Computed values

formula & method & calculated bandgap energy [eV] & experiment \\
\hline
vacancy-ordered double perovskite Cs$_2$I$_6$Te & HSEsol & 1.80 & optical gap 1.59 eV (UV-vis reflectance) \\